Within r²SCAN+D4, ordered Cs0.5Li0.5I [P4/nmm] is found to have a static dielectric constant of 7.5.
In3AlAs3Sb [Pmm2] was studied in DFT (LDA), where its volume equals 27.7 Å³ per atom.
Within DFT (PBEsol), YScIn2N4 [P4/mmm] (+2.4% biaxial strain in the (001) plane) is found to have an energy relative to the unstrained cell of 13.87 meV/atom and a mean in-plane stress, positive in tension of 6.848 GPa.
Zr4Pt2CN [P-3m1] was studied in DFT (r2SCAN), where its formation energy equals -1.12 eV per atom.
Pd2CuSn4 [R-3m] (biaxially strained by -0.8% in the (10-10) plane) was studied in HSE12, where its density of states within about 0.2 eV of the Fermi level equals 0.276 states/eV per atom, its energy relative to the unstrained cell equals 1.032 meV/atom and its mean in-plane stress, positive in tension equals -0.998 GPa.
Within DFT (r2SCAN), V2Ni3Pd [Pmm2] is found to have a formation energy of -0.21 eV per atom.
Within DFT (PBEsol), Au3AlRh2S6 [C2/m] is found to have a mean electronic relative permittivity of 11.84 and a long-wavelength refractive index (mean over directions) of 3.441.
chromium(II) diphosphate [C2/m] was studied in hybrid DFT (HSE06) (remark: not the ground state), where its volume equals 11.9 Å³ per atom. When Cr2P2O7 (C2/c) is measured, the volume is 11.83 Å³/atom (140 K, diffraction).
Within hybrid DFT (HSE06), ordered GaP0.75As0.25 [P-43m] is found to have a calculated band gap of 1.95 eV. In the lab, GaP0.75As0.25 (alloy, F-43m) shows a band gap of 2.12 eV (300 K, indirect, single-crystal epitaxial film, optical measurement).
LaFeSi3 [I4mm] was studied in WC, where its density of states within about 0.2 eV of the Fermi level equals 0.452 states/eV per atom.
Within DFT (r2SCAN), Y3LuO [Pm-3m] is found to have a volume of 23.8 Å³ per atom.
Within HSEsol+SOC, YHfZr2N [P4/mmm] is found to have a density of states within about 0.2 eV of the Fermi level of 0.778 states/eV per atom.
Within hybrid DFT (HSE06), CaZn2Al2 [P4/mmm] (remark: without LO-TO splitting) is found to have a highest zone-center phonon of 300 cm⁻¹.
PbSiS4 [I-4] was studied in DFT (PBEsol), where its elastic constant C13 equals 17.27 GPa, its elastic constant C33 equals 29.83 GPa, its elastic constant C44 equals 16.66 GPa, its Poisson's ratio (Hill average) equals 0.248, its longitudinal speed of sound in a polycrystal equals 2.660 km/s and its transverse speed of sound in a polycrystal equals 1.541 km/s.
Bi2WO6 [Aea2] (-1.5% uniaxial strain along [010]) was studied in hybrid DFT (HSE06), where its calculated smallest direct gap equals 3.284 eV.
Cs4TlCl5 [I4] was studied in DFT (r2SCAN), where its formation energy equals -2.03 eV per atom.
MgTe [R-3m] (-1% uniaxial strain along [11-20]) was studied in vdW-DF, where its lowest optical phonon at the zone centre (negative if imaginary) equals 60.29 cm⁻¹.
Ba2MgCu [R3m] was studied in DFT (PBEsol), where its elastic constant C13 equals 7.35 GPa, its elastic constant C33 equals 15.99 GPa, its elastic constant C44 equals 5.69 GPa, its Poisson's ratio (Hill average) equals 0.362, its longitudinal speed of sound in a polycrystal equals 2.225 km/s and its transverse speed of sound in a polycrystal equals 1.035 km/s.
ordered RbAgSe0.5Te0.5 [P-6m2] was studied in DFT (PBEsol), where its shear modulus (Hill average) equals 15.58 GPa, its Young's modulus (Hill average) equals 39.63 GPa, its elastic constant C11 equals 74.38 GPa, its elastic constant C12 equals 37.98 GPa, its elastic constant C13 equals 11.82 GPa and its elastic constant C33 equals 29.48 GPa.
Within DFT (PBEsol), LuTaN2O [Ima2] (lattice fixed to that of LaTaN2O) is found to have a calculated band gap of 1.48 eV.
CaLaCu [Cmcm] (lattice fixed to that of CaLaNi) was studied in SevenNet-l3i5 (machine-learned potential) (remark: without LO-TO splitting), where its highest zone-center phonon equals 170 cm⁻¹.
ordered AgTlS1.5Se0.5 [C2] was studied in DFT (PBEsol), where its shear modulus (Hill average) equals 14.01 GPa, its Young's modulus (Hill average) equals 38.74 GPa, its Poisson's ratio (Hill average) equals 0.382, its longitudinal speed of sound in a polycrystal equals 3.376 km/s, its transverse speed of sound in a polycrystal equals 1.473 km/s and its elastic Debye temperature equals 167.8 K.
KSeO2Cl [P21/m] was studied in hybrid DFT (HSE06), where its volume equals 24.6 Å³ per atom.
Ba2PbS3 [P-3m1] was studied in DFT (PBEsol) (remark: without LO-TO splitting), where its highest zone-center phonon equals 235 cm⁻¹.
Within MACE-MPA-0 (machine-learned potential), NaLi2AcP2 [P-3m1] is found to have a bulk modulus of 51 GPa.
Within DFT (r2SCAN), LaZnSi [I-4m2] (remark: doubtful) is found to have a resistivity times mean free path, ρλ (along c) of 17.30 10⁻¹⁶ Ω m².
Mg4SeTe3 [I-42m] (+1.6% biaxial strain in the (001) plane, other dimensions held) was studied in rMGGAC, where its calculated band gap equals 3.45 eV.
Within hybrid DFT (HSE06), gallium niobate [Pnc2] is found to have a calculated smallest direct gap of 4.809 eV.
Ga4B2As5Sb [P3m1] was studied in DFT (r2SCAN), where its density equals 5.396 g/cm³, its mean distance to the nearest neighbour equals 2.323 Å, its lattice constant a equals 3.842 Å, its lattice constant c equals 19.18 Å and its mean distance from the B site to its 4 nearest neighbours equals 2.294 Å.
W2NiAl3 [R-3m] (on the lattice of Ta2NiAl3) was studied in DFT (PBEsol) (remark: doubtful), where its lowest optical phonon at the zone centre (negative if imaginary) equals 95.89 cm⁻¹.
Sc4HfCd [P4/mmm] was studied in DFT (PBEsol), where its density of states within about 0.2 eV of the Fermi level equals 1.443 states/eV per atom, its shear modulus (Hill average) equals 34.90 GPa, its Young's modulus (Hill average) equals 89.38 GPa, its elastic constant C11 equals 115.5 GPa, its elastic constant C12 equals 27.00 GPa and its elastic constant C13 equals 57.91 GPa.
Within DFT (PBEsol), MoPd3 [Pmm2] is found to have a lowest optical phonon at the zone centre (negative if imaginary) of 84.74 cm⁻¹.